Calculated properties

Formula  Symmetry  Theory  Calculated band-gap energy [eV]  measured
TaCs3O4  I-42m, tetragonal  DFT-HSE06  4.80  -
Ta2RhIrSn2  I-42d  r2SCAN+rVV10  1.22  -
MgTe2O5  Pnma, orthorhombic  HSEsol  4.06  -
CoBa3S5  I4/mcm, tetragonal  DFT-r2SCAN  0.15  -
K6C2O8  P1, triclinic  DFT-r2SCAN  2.88  -
ScCu2LuS4  Pmc2_1, orthorhombic  DFT-HSE06  1.98  -
Rb2P2S6  Immm, orthorhombic  DFT-HSE06  2.74  -
Ni2GeSi  P2_1/m, monoclinic  DFT-r2SCAN  0.00  -
Cs3Ni2As3O10  P1, triclinic  r2SCAN+U  2.17  -
Cr3Fe2O8  C2/m, monoclinic  DFT-HSE06  1.86  -
RbBS3  P2_1/c, monoclinic  DD-RSH-CAM with spin-orbit coupling  4.66  -
delafossite ScAgO2  R-3m, rhombohedral  DFT-HSE06  3.51  optical gap = 3.8 eV (powder, diffuse reflectance)